First-principles data

CrSCl (space group Pmmn)
functional: r²SCAN+rVV10
remark: the magnetic order is undecided
largest atomic moment: 2.76 μB
magnetisation: 0.58 T
lead of parallel spins over the best other order: 0.0 meV per magnetic atom

Sn4As3 (space group R-3m)
functional: r²SCAN
volume: 25.4 Å³ per atom
experiment: volume 24.76 Å³/atom (diffraction)